DFT results

HfNi2ZnAl4 (I4/mmm, No. 139)
functional: DFT (r2SCAN)
bulk modulus B_0: 133 GPa

K2SrBe2F8 (R-3m, No. 166)
functional: DFT (r2SCAN)
bulk modulus B_0: 50 GPa

LiMgTi4Pd4 (P4/mmm, No. 123)
functional: DFT (r2SCAN)
bulk modulus B_0: 122 GPa

K2LiAs3Te3O18 (P3)
functional: r2SCAN+rVV10
bulk modulus B_0: 58 GPa

EuRh4As3 (P4/mmm, No. 123)
functional: DFT (r2SCAN)
bulk modulus B_0: 101 GPa

ScZrSiP (Cmcm)
functional: DFT (r2SCAN)
bulk modulus B_0: 117 GPa

NaBeAs (I41md, No. 109), no spin
functional: DFT (r2SCAN)
bulk modulus B_0: 55 GPa

ZrTiTaB6 (P6mm, No. 183)
functional: DFT (r2SCAN)
bulk modulus B_0: 271 GPa

SiO2 (I4/m, No. 87)
functional: DFT (r2SCAN)
bulk modulus B_0: 195 GPa
experimental value: SiO2 (amorphous, fused quartz): bulk modulus = 36.5 GPa

HfTi2O6 (P42/mnm, No. 136)
functional: r2SCAN+rVV10
bulk modulus B_0: 217 GPa

Lu2Sc2Ni2C5 (Pmm2)
functional: DFT (r2SCAN)
bulk modulus B_0: 157 GPa

SrC6 (R-3m, No. 166)
functional: DFT (r2SCAN)
bulk modulus B_0: 145 GPa

Lu2HgTe4 (Fd-3m, No. 227)
functional: r2SCAN+rVV10
bulk modulus B_0: 48 GPa

CaCuGe (P63/mmc, No. 194), no spin
functional: DFT (r2SCAN)
bulk modulus B_0: 60 GPa

Ti3ZnGa3Al3 (Amm2, No. 38)
functional: DFT (r2SCAN)
bulk modulus B_0: 118 GPa

TaGe2 (P6222)
functional: DFT (r2SCAN)
bulk modulus B_0: 163 GPa

Rh2As (P4/nmm, No. 129)
functional: DFT (r2SCAN)
bulk modulus B_0: 196 GPa

ScCrB3 (Cmcm, No. 63)
functional: DFT (r2SCAN)
bulk modulus B_0: 180 GPa

CaHBO3 (P21, No. 4)
functional: r2SCAN+rVV10
bulk modulus B_0: 76 GPa

ThIrGe3 (I4mm, No. 107)
functional: DFT (r2SCAN)
bulk modulus B_0: 126 GPa

AlVO4 (C2/m)
functional: DFT (r2SCAN)
bulk modulus B_0: 175 GPa

PtB (P63/mmc, No. 194)
functional: DFT (r2SCAN)
bulk modulus B_0: 275 GPa

MgFeGe (P4/nmm, No. 129)
functional: DFT (r2SCAN)
bulk modulus B_0: 86 GPa

LaNi4B (P6/mmm, No. 191)
functional: DFT (r2SCAN)
bulk modulus B_0: 154 GPa

Cs2Al2SiAs4 (P42/mcm, No. 132)
functional: r2SCAN+rVV10
bulk modulus B_0: 29 GPa

Na2Mn3C9Cl8 (P-3m1, No. 164)
functional: r2SCAN+rVV10
bulk modulus B_0: 56 GPa

Cs3Au3Sb2 (R-3m, No. 166)
functional: r2SCAN+rVV10
bulk modulus B_0: 21 GPa

cubic perovskite CsCaF3 (Pm-3m, No. 221)
functional: DFT (r2SCAN)
bulk modulus B_0: 55 GPa
experimental value: bulk modulus = 50.9 GPa (from measured elastic constants)

CeB6 (Pm-3m, No. 221), no spin
functional: DFT (r2SCAN)
bulk modulus B_0: 181 GPa
experimental value: CeB6 (Pm-3m): bulk modulus = 191 GPa (from measured elastic constants)

CaRhSi (P4/nmm, No. 129), no spin
functional: DFT (r2SCAN)
bulk modulus B_0: 77 GPa

Tl2Ag2SnTe4 (P2/c)
functional: r2SCAN+rVV10
bulk modulus B_0: 28 GPa

NaPb2IO6 (P21/c, No. 14)
functional: DFT (r2SCAN)
bulk modulus B_0: 65 GPa